Simulation summary

Within DFT (r2SCAN), S_O (6-fold site) in 6H-perovskite Ba3LaRu2O9 (substitution level 1/18) is found to have a computed HOMO-LUMO gap of 0.000 eV.
Neutral V_Y (12-fold site) in monoclinic Y4RuIr (space group C2/c, No. 15) (24 atoms/cell) was studied in BEEF-vdW, where its N(E) within ~0.4 eV of EF equals 0.762 states/eV per atom.
Sn_Al (next to 4 P) in monoclinic Ga3Al2P4Sb (space group Cm, No. 8) (substitution level 1/6) was studied in r²SCAN+SOC, where its computed widest gap in the density of states around EF equals 1.035 eV and its computed HOMO-LUMO gap equals 0.000 eV.
Within r²SCAN+rVV10, the (010) surface of Cu2ZnSiSSe3 (space group Cm) (11.5 Å film) is found to have a specific surface energy of 0.72 J/m².
Within DFT (LDA), orthorhombic Mg2ScSn3 (space group Cmmm, No. 65) (remark: without LO-TO splitting) is found to have a highest phonon wavenumber at q = 0 (without LO–TO splitting) of 217 cm^-1.
tetragonal MoWNi6Ga4 (space group I4/mmm, No. 139) was studied in TM (remark: doubtful: it includes the strain energy of another functional's geometry), where its excess enthalpy over a mechanical mixture of P4/mmm WNi3Ga2 and P4/mmm MoNi3Ga2 equals -1.490 meV atom⁻¹.
Within hybrid DFT (HSE06), monoclinic V2RuIrRh8 (space group C2/m, No. 12) is found to have an E_form of -0.34 eV atom⁻¹.
Within PET-OMAD-S (machine-learned potential), rhombohedral CaSb (space group R3m, No. 160) is found to have a cell volume per atom of 31.8 Å^3/atom.
Within DFT (PBEsol), trigonal AsTe2 (space group P-3m1, No. 164) (remark: doubtful) is found to have a ⟨vF⟩ of 9.355 10⁵ m/s.
tetragonal SrNiSi3 (space group I4mm, No. 107) was studied in DFT (r2SCAN), where its length of lattice vector a equals 4.172 Å and its c equals 9.779 Å. In the lab, it shows a = 4.193 Å (X-ray powder diffraction).
tetragonal Hf2Ni2GaBi (space group I-42d, No. 122) was studied in DFT (PBEsol), where its θD from the mean sound velocity equals 324.0 K.
cubic Sr2AuBi (110) (space group Fm-3m, No. 225) (5.6-Å-thick slab) was studied in HSE12s, where its computed bandgap energy equals 0.49 eV.
Within hybrid DFT (HSE06), a neutral Hf-on-Zr antisite in Y2HfZrN4 (space group P2/m) (64-atom cell) (remark: doubtful) is found to have a N(E) within ~0.4 eV of EF of 0.233 states/eV per atom.
A 2D sheet of rhombohedral Mn3PtS8 (space group R-3m, No. 166) (2L) was studied in hybrid DFT (HSE06), where its EA equals 5.52 eV.
rhombohedral LiInSe2 (10-10) (space group R-3m, No. 166) (7.9-Å-thick slab) was studied in DFT (r2SCAN), where its E_vac − EF equals 5.43 eV.
monoclinic MgV2O6 (space group C2/m, No. 12) was studied in DFT (PBEsol) (remark: doubtful), where its electron band mass equals 2.69 m_e.